[PET-OMat-S (machine-learned potential)] Ni6Pd [Immm, #71], +1.6% biaxial strain in the (010) plane: cell volume per atom = 11.6 Å^3/atom
[EAM (force field)] TiWCo4 [F-43m]: cell volume per atom = 12.9 Å^3/atom
[PBEsol] NiAs-type AsCo: cell volume per atom = 13.3 Å^3/atom [experiment: AsCo (Cmcm): volume 13.43 Å³/atom (diffraction)]
[r²SCAN] N4Ti2VZr [C2/m, #12]: cell volume per atom = 10.1 Å^3/atom